{"compound": "orthorhombic perovskite bismuth indate", "space_group": "Pna21", "method": "r²SCAN+rVV10", "shear elastic modulus [GPa]": 50, "elastic modulus (E) [GPa]": 131}
{"compound": "C4H2O3", "space_group": "P212121", "method": "r²SCAN+rVV10", "shear elastic modulus [GPa]": 3, "elastic modulus (E) [GPa]": 9}
{"compound": "Nb3Mo", "space_group": "P4/mmm", "method": "r2SCAN", "shear elastic modulus [GPa]": 43, "elastic modulus (E) [GPa]": 119}
{"compound": "RaAl2O4", "space_group": "P6322", "method": "r²SCAN+rVV10", "shear elastic modulus [GPa]": 49, "elastic modulus (E) [GPa]": 125}
{"compound": "Sr2SnSe4", "space_group": "Ama2", "method": "r2SCAN", "shear elastic modulus [GPa]": 15, "elastic modulus (E) [GPa]": 38}
{"compound": "LiPd3Si2", "space_group": "Imm2", "method": "r2SCAN", "shear elastic modulus [GPa]": 49, "elastic modulus (E) [GPa]": 130}
{"compound": "Cu3Al2", "space_group": "R-3m", "method": "r2SCAN", "shear elastic modulus [GPa]": 50, "elastic modulus (E) [GPa]": 134, "experimental value": "Cu3Al2 (δ): Young's modulus 174.4 GPa (nanoindentation)"}
{"compound": "spinel Mn ferrite", "space_group": "Fd-3m", "method": "r²SCAN+U+rVV10", "shear elastic modulus [GPa]": 64, "elastic modulus (E) [GPa]": 171}
{"compound": "K6OI4", "space_group": "R-3c", "method": "r2SCAN", "shear elastic modulus [GPa]": 7, "elastic modulus (E) [GPa]": 19}
{"compound": "Ti2W2C3", "space_group": "R-3m", "method": "r2SCAN", "shear elastic modulus [GPa]": 171, "elastic modulus (E) [GPa]": 432}
{"compound": "ZnGa2Se4", "space_group": "P-42m", "method": "r2SCAN", "shear elastic modulus [GPa]": 30, "elastic modulus (E) [GPa]": 74}
{"compound": "V5S4", "space_group": "I4/m", "method": "PBEsol", "shear elastic modulus [GPa]": 90, "elastic modulus (E) [GPa]": 226}
{"compound": "K2In2B2P4O16(OH)2", "space_group": "P-1", "method": "r2SCAN", "shear elastic modulus [GPa]": 27, "elastic modulus (E) [GPa]": 71}
{"compound": "BaY2MgO5", "space_group": "Pnma", "method": "r²SCAN+rVV10", "shear elastic modulus [GPa]": 77, "elastic modulus (E) [GPa]": 194}
{"compound": "Zr2Rh5ZnB2", "space_group": "P4/mbm", "method": "r2SCAN", "shear elastic modulus [GPa]": 99, "elastic modulus (E) [GPa]": 257}
{"compound": "CaHf2P3", "space_group": "P-3m1", "method": "r2SCAN", "shear elastic modulus [GPa]": 74, "elastic modulus (E) [GPa]": 179}
{"compound": "LaPtGa2", "space_group": "Cmcm", "method": "r2SCAN", "shear elastic modulus [GPa]": 31, "elastic modulus (E) [GPa]": 85}
{"compound": "Tl2BaSnTe4", "space_group": "I-42m", "method": "r²SCAN+rVV10", "shear elastic modulus [GPa]": 8, "elastic modulus (E) [GPa]": 21}
{"compound": "LiRh", "space_group": "Pm-3m", "method": "r2SCAN", "shear elastic modulus [GPa]": 24, "elastic modulus (E) [GPa]": 68}
{"compound": "Fe2Al", "space_group": "C2/m", "method": "r2SCAN", "shear elastic modulus [GPa]": 44, "elastic modulus (E) [GPa]": 121}
{"compound": "Ti3TaN2", "space_group": "P21/m", "method": "r2SCAN", "shear elastic modulus [GPa]": 128, "elastic modulus (E) [GPa]": 322}
{"compound": "ScMo2O6", "space_group": "P21/c", "method": "r2SCAN", "shear elastic modulus [GPa]": 109, "elastic modulus (E) [GPa]": 281}
{"compound": "indium monoselenide", "space_group": "Pnnm", "method": "r²SCAN+rVV10", "shear elastic modulus [GPa]": 20, "elastic modulus (E) [GPa]": 50}
{"compound": "scandium trialuminide", "space_group": "P63/mmc", "method": "r2SCAN", "shear elastic modulus [GPa]": 53, "elastic modulus (E) [GPa]": 133, "experimental value": "ScAl3 (L1_2, Pm-3m): Young's modulus 166 GPa (298 K); ScAl3 (Pm-3m): shear modulus 68 GPa"}